compound, symmetry, theory, remark, E_f [eV per atom], measured
TaVMoRu, "P4mm, tetragonal", MACE-MPA-0 (machine-learned potential), -, -0.28, -
Ca2YGa3, P4/mmm, hybrid DFT (HSE06), doubtful: it includes the strain energy of another functional's geometry, -0.49, -
LaRhH6, R-3m, SevenNet-0 (machine-learned potential), -, -0.48, -
LiTlC, F-43m, DFT (r2SCAN), -, 0.71, -
Ba2Al3GaO8, "P1, triclinic", DFT (r2SCAN), -, -3.10, -
ScTa5, "P-62m, hexagonal", DFT (LDA), doubtful: it includes the strain energy of another functional's geometry, 0.35, -
GaAl3AsP3, "P3m1, trigonal", MACE-MPA-0 (machine-learned potential), -, -0.55, -
YSc2InN, "P4/mmm, tetragonal", AM05, -, -1.22, -
ScAlNAs, "R3m, rhombohedral", BEEF-vdW, -, -0.75, -
copper zinc tin sulphide, "I-42m, tetragonal", DFT (PBEsol), -, -0.49, "Cu2ZnSnS4 (I-4): formation enthalpy = -468 kJ/mol (at 298 K, by reaction calorimetry from simple sulphides)"
CoAgNi4Ga2, "I4/mmm, tetragonal", DFT (PBEsol), -, -0.13, -
MgScCu, "P-62m, hexagonal", hybrid DFT (HSE06), doubtful: it includes the strain energy of another functional's geometry, -0.15, -
KInO2, R3m, DFT (PBEsol), -, -1.65, -
LaZnGa2, "R-3m, rhombohedral", PET-OMAD-S (machine-learned potential), -, -0.49, -
HfAuIn, F-43m, WC, -, -0.46, -
Hf4AsPTe4, "C2/m, monoclinic", rVV10, -, -0.88, -
TiNbMn4, "F-43m, cubic", SevenNet-0 (machine-learned potential), -, -0.26, -
MoAlSi, "P3212, trigonal", PET-OMat-S (machine-learned potential), -, -0.40, -
BaPdO3, "Pm-3m, cubic", OFR2, -, -1.48, -
CdZnGe, "Cmcm, orthorhombic", DFT (LDA), doubtful: this method may have relaxed the cell to another structure than the given one, 0.18, -
Sc2Te, "I4/mmm, tetragonal", DFT (PBEsol), -, -0.86, -
Pb2SnS2Te, "P3m1, trigonal", DFT (PBEsol), -, -0.45, -
PtNi3Si2, P4mm, DFT (r2SCAN), -, -0.56, -
RhAlCu6, P4/mmm, DFT (LDA), doubtful: it includes the strain energy of another functional's geometry, -0.08, -
TaNb2Sb3, "Imm2, orthorhombic", r2SCAN+rVV10, -, -0.17, -
ZrAuHg4, P6/mmm, OFR2, -, -0.01, -
Cs2AuScH6, "Cm, monoclinic", DFT (r2SCAN), -, -0.32, -
Bi2AsSeS, C2/m, SevenNet-l3i5 (machine-learned potential), -, -0.22, -
RuNi2Al2Ge, "I4/mmm, tetragonal", DFT (LDA), doubtful: it includes the strain energy of another functional's geometry, -0.53, -
Ga3Al3P4As2, "Pmm2, orthorhombic", PET-MAD-S 1.6 (machine-learned potential), -, -0.59, -
SnSi4O9, "C2, monoclinic", hybrid DFT (HSE06), -, -2.56, -
BaLaZn2Ga2, "P-3m1, trigonal", rMS-RPBEl, -, -0.48, -